First-principles data

* Cu (space group R-3m): DFT (r2SCAN) volume 11.4 Å³ per atom [measured: Cu (Fm-3m): volume 11.60 Å³/atom (diffraction)]